First-principles data

- ordered MoSe0.5Te1.5 (space group No. 156), -0.75% equibiaxial strain in (0001): rev-vdW-DF2 lattice parameter a 3.449 Å, lattice parameter c 13.84 Å, ρ 7.609 g cm⁻³, average nearest-neighbor distance ⟨dNN⟩ 2.667 Å, shortest Mo nearest-neighbour distance 2.562 Å, distance from molybdenum to the furthest atom in its first coordination sphere 2.727 Å
- Zr4CAs4 (space group No. 139), +1.5% equibiaxial strain in (001): GGA-PBEsol lattice parameter a 4.709 Å, lattice parameter c 21.14 Å, ρ 4.794 g cm⁻³, average nearest-neighbor distance ⟨dNN⟩ 2.516 Å, shortest Zr nearest-neighbour distance 2.354 Å, distance from zirconium to the furthest atom in its first coordination sphere 2.610 Å
- Au4InBi (space group No. 146), under uniaxial strain of +3% in the [0001] direction: PET-MAD-S 1.6 (machine-learned potential) lowest optical phonon frequency at Γ (imaginary shown as negative) -27.02 1/cm
- wurtzite gallium nitride (space group No. 186), under uniaxial strain of +1% in the [1-100] direction: HSE06@PBE calculated VBM–CBM gap 2.86 eV; vs experiment: unstrained GaN (2H, P63mc): band gap = 3.44 eV (direct)
- Pu2C3-type lanthanum sesquicarbide: r²SCAN E_f -0.39 eV/atom
- fcc tantalum: EAM (force field) volume per atom 18.3 Å^3/atom; vs experiment: Ta (P-421m): volume = 18.34 Å³/atom (diffraction)
- rhombohedral BiFeO3 (space group R3c): WC calculated VBM–CBM gap 0.78 eV
- rock-salt ZrN (space group Fm-3m), at 4 GPa: GGA-PBEsol average DOS within approximately ±0.2 eV of the Fermi level 0.321 states/eV per atom, mean Fermi speed 10.47 10⁵ m/s, intraband plasma frequency ωp (isotropic average) 9.057 eV, orientation-averaged ρλ product 6.488 10⁻¹⁶ Ω m²; vs experiment: ZrN (Fm-3m): plasma energy = 7.35 eV (film, 295 K, Drude-Lorentz fit to published optical spectra)